Experiment gives BN (hexagonal (h-BN), P63/mmc) a smallest direct gap of 6.4 eV (film, 300 K, photocurrent spectroscopy). At the HSE06@PBE level, a sheet of BN [P-6m2] (3 layers) shows a theoretical direct band gap of 5.926 eV.